formula & symmetry & method & remark & highest Γ-point phonon frequency [cm^-1] & lab value \\
\hline
TaReS4 & Pm & PET-OMat-S+D3(BJ) (machine-learned potential) & without LO-TO splitting & 415 & - \\
Ga5P2As3 & Imm2 & PET-OMAD-S+D3(BJ) (machine-learned potential) & without LO-TO splitting & 372 & - \\
2H-plumbous iodide & - & PBE+D3(BJ) & without LO-TO splitting & 111 & PbI2 (P-3m1): highest zone-centre phonon = 93.97 cm⁻¹ (film, Raman spectroscopy) \\
Nb2WVO8 & Cmm2 & SevenNet-l3i5 (machine-learned potential) & not the ground state; doubtful: it relaxed to a cell whose proportions differ from the given one's by over 8%; without LO-TO splitting & 748 & - \\
ZrPtSi$_2$ & Pmc2$_1$ & DFT-PBEsol & without LO-TO splitting & 364 & - \\
Pt$_3$S$_2$Se$_4$ & C2/m & DFT-PBEsol & without LO-TO splitting & 312 & - \\
SnPtS2Se2 & C2/m & PBE+D3(BJ) & without LO-TO splitting & 316 & - \\
FeNiTlS$_2$ & I-4m2 & SevenNet-0 (machine-learned potential) & not the ground state; without LO-TO splitting & 301 & - \\
Ga$_6$P$_5$As & C2 & MACE-MPA-0 (machine-learned potential) & without LO-TO splitting & 358 & - \\
ZrNb2 & Fmmm & PET-OMAD-S (machine-learned potential) & without LO-TO splitting & 184 & - \\
TiSnSe$_4$ & P2/m & DFT (LDA) & without LO-TO splitting & 276 & - \\
PdNi$_3$ & Pmmn & PET-OMat-S (machine-learned potential) & without LO-TO splitting & 259 & - \\